DFT results

Compound & Space group & Case & Theory & Remark & Result & measured \\
\hline
CdZn3O4 & Pm & neutral Cd vacancy (site 1 of 2), 32-atom cell, from the pure elements & PET-OMat-S (machine-learned potential) & - & energy of formation 4.4 eV & - \\
Mn2RuZnN & P4/mmm & neutral Ru vacancy, 40-atom cell & PBEsol & - & DOS within ~0.4 eV of E_F 0.687 states/eV per atom; net spin magnetisation per cell 0.000 μ_B; largest local magnetic moment (spin contribution) 2.103 μ_B & - \\
AlRu4Nb3 & P4/mmm & - & r2SCAN+SOC & - & DOS within ~0.2 eV of E_F 0.660 states/eV per atom & - \\
potassium dichloroiodate & R-3m & neutral H interstitial, 28-atom supercell & r2SCAN & - & net spin magnetisation per cell 1 μ_B; largest local magnetic moment (spin contribution) 0.307 μ_B & - \\
Ga2InN2As & Imm2 & - & vdW-DF3-opt2 & - & DOS within ~0.2 eV of E_F 0.143 states/eV per atom & - \\
W2Ti & Fd-3m & vanadium-on-Ti substitution, on 1 of 8 sublattice sites & PBEsol & - & DOS within ~0.4 eV of E_F 0.558 states/eV per atom & - \\
ilmenite cadmium metastannate & - & P-on-Cd substitution, on 1 of 8 sublattice sites & AM05 & doubtful: it includes the strain energy of another functional's geometry & ΔE_sub 1.2 eV & - \\
Bi3SbGa2Te9 & Cm & nanosheet, 1L & r2SCAN+rVV10 & - & cleavage energy 0.3 J/m2 & - \\
chalcopyrite silver indium telluride & - & - & PET-MAD-S 1.6 (machine-learned potential) & - & volume 34 A^3/atom & volume 33.02 Å³/atom (diffraction) \\
ordered W0.6Mo0.4Ge0.2Si1.8 & Fmm2 & neutral W vacancy (next to 10 Si), relative to the pure elements, supercell of 45 atoms & HSE06 & doubtful: it includes the strain energy of another functional's geometry & energy of formation 3.7 eV & - \\
Ag8Rh & I4/mmm & - & r2SCAN & - & ρ 10.60 g/cm³; mean distance to the closest neighbouring atom 2.830 Å; a 8.585 Å; cell parameter along the c axis 4.108 Å; mean bond length at the Ag site for 12-fold coordination 2.879 Å & - \\
B-type yttrium oxide & - & Si-on-O substitution (site 3 of 5), on 1 of 27 sublattice sites & PBEsol & - & net spin magnetisation per cell 2 μ_B; largest local magnetic moment (spin contribution) 0.736 μ_B & - \\
Hg2CdS3 & Cmc2_1 & (100) face, thickness t = 6.2 Å & PBEsol & - & surface formation energy 0.2 J/m2 & - \\
Hg3ZnCd2S3Se3 & Cm & - & HSE06 & - & calculated band gap 0.8 eV & - \\
B4PAs2Sb & R3m & - & HSE06 & - & calculated max. energy gap near E_F 1.166 eV; calculated E_LUMO − E_HOMO 1.166 eV & - \\
TaSiP & - & (100) film, about 8 Å thick (on the ordered crystal's own axes), with V for the outermost Ta & mBEEF & doubtful & vacuum work function 5.1 eV & - \\
PtBr2I2 & P-1 & neutral I vacancy (site 1 of 2), 30-atom supercell & LDA & doubtful & calculated max. energy gap near E_F 0.235 eV & - \\
Al3ZnSc3Ge2 & P31m & neutral Ge vacancy, 27-atom supercell & PBEsol & - & DOS within ~0.4 eV of E_F 0.553 states/eV per atom & - \\
ZrSe2Br2 & P-1 & - & rVV10 & - & volume 28 A^3/atom & - \\
Ir3RuNi2Ba3As6 & F222 & - & PBEsol & - & volume 20 A^3/atom & - \\
InTaO4 & Cmmm & (100) surface, 13.5 Å film & r2SCAN+D3(BJ)-ATM & - & calculated lowest direct bandgap 1.229 eV & - \\
Ga2Pd8Ge & Immm & neutral Pd vacancy (next to 2 Ga, 2 Ge and 7 Pd), relative to the pure elements, supercell of 33 atoms & HSE06 & doubtful: it includes the strain energy of another functional's geometry & energy of formation 0.8 eV & - \\
MoGeO2 & R-3m & - & r2SCAN & - & DOS within ~0.2 eV of E_F 0.327 states/eV per atom; average Fermi velocity 6.541 10⁵ m/s & - \\
MnBa3Sb2O6 & P-3m1 & (10-10) face, thickness t = 5.0 Å & CHGNet 0.3.0 (machine-learned potential) & - & surface formation energy 0.5 J/m2 & - \\
MgSiPAs & Cc & (010) face, thickness t = 16.5 Å & SCAN & - & calculated lowest direct bandgap 1.254 eV & - \\
Ti3MoRu2 & P4/mmm & Au substituting for Ru, 1 in 8 & HSE06 & - & ΔE_sub 1.2 eV & - \\
PtSrH4 & Immm & (001) face, thickness t = 14.0 Å & HSEsol & - & calculated lowest direct bandgap 2.803 eV & - \\
AgGa2AsSeS & C2221 & - & mTASK & - & CBM effective mass 0.15 m₀ & - \\
ordered Cu2SiTe0.5Se2.5 & P1 & - & HSE06 & - & enthalpy of formation -0.4 eV/atom & - \\
Ni4Pd4Pt & I4/mmm & - & HSE06 & - & DOS within ~0.2 eV of E_F 0.392 states/eV per atom; near-E_F spin polarization -47.92 %; largest local magnetic moment (spin contribution) 1.187 μ_B & - \\
CuScB & Cmcm & - & PBEsol & - & volume 12 A^3/atom & - \\
Ba3Pb5 & Cmcm & Ga substituting for Pb (11-fold site), 1 in 20 & LDA & doubtful: it includes the strain energy of another functional's geometry & ΔE_sub 0.3 eV & - \\